r2SCAN meta-GGA run on O8 Ti3 Zn2 (space group Cmc2_1) finished: ΔEf = -2.78 eV per atom
r2SCAN+rVV10 run on orthorhombic antimony selenide (space group Pnma) finished: average volume per atom = 27.8 Å³ per atom; vs experiment: volume = 27.09 Å³/atom (diffraction)
r2SCAN meta-GGA run on B25 C6 N25 (space group Imm2) finished: average volume per atom = 9.2 Å³ per atom
r2SCAN meta-GGA run on (10-1) H1 N5 Nb2 Sc2 surface (space group C2) finished: work function Φ = 1.90 eV